Li₂PbSi in P6₃/mmc (P = 1 GPa) was studied in CHGNet 0.3.0 (machine-learned potential), where its V/N equals 20.7 Å³/atom.
Within DFT-LDA, In₆Ga₂Te₇S in Amm2 (P = 2 GPa) is found to have a V/N of 26.3 Å³/atom.
Ga₃NSe₃ in P6̄2m (P = 1.5 GPa) was studied in PBE+D3(BJ), where its V/N equals 25.1 Å³/atom.
Ge2STe in Pm was studied in DFT (PBE), where its V/N equals 26.0 Å³/atom.
Within GFN1-xTB (tight binding), CaF2-type cobalt disilicide (-1.5% biaxial strain parallel to (111)) is found to have a V/N of 13.5 Å³/atom. Experiment gives unstrained CoSi2 (Fm-3m) a volume of 12.87 Å³/atom (diffraction).
Ga₂AlP₃ in Cm was studied in PET-OMat-S+D3(BJ) (machine-learned potential), where its V/N equals 20.2 Å³/atom.
Within DFT (PBE), Pb₃STe₂ in P3̄m1 is found to have a V/N of 32.4 Å³/atom.
beta-NaFeO2-type magnesium silicon nitride was studied in DFT (PBEsol), where its V/N equals 10.7 Å³/atom.
SiSn in P6₃/mmc was studied in GFN1-xTB (tight binding), where its V/N equals 19.0 Å³/atom.
Within r2SCAN meta-GGA, KCo2Zn9 in P6/mmm (at 9 GPa) is found to have a V/N of 13.9 Å³/atom.
AuZn₃ in Pm3̄m was studied in r2SCAN meta-GGA, where its V/N equals 14.8 Å³/atom. Experimentally, AuZn3 (Pm-3n) has a volume of 15.43 Å³/atom (diffraction).
Within MACE-MPA-0 (machine-learned potential), MgAg₂ in Cmcm (P = 12 GPa) is found to have a V/N of 16.1 Å³/atom.
Within SevenNet-0 (machine-learned potential), Zn₂GaAl₃O₈ in Cm (+2.4% biaxial strain parallel to (100)) is found to have a V/N of 10.6 Å³/atom.
Within DFT (PBE), CoCuAl₂ in P4/mmm (-1.5% [100] uniaxial strain) is found to have a V/N of 12.5 Å³/atom.
Ag in Im-3m was studied in DFT-LDA, where its V/N equals 16.2 Å³/atom. Experimentally, Ag (Fm-3m) has a volume of 17.06 Å³/atom (diffraction).
RuCo₃Ni in R3m was studied in DFT (PBEsol), where its V/N equals 11.1 Å³/atom.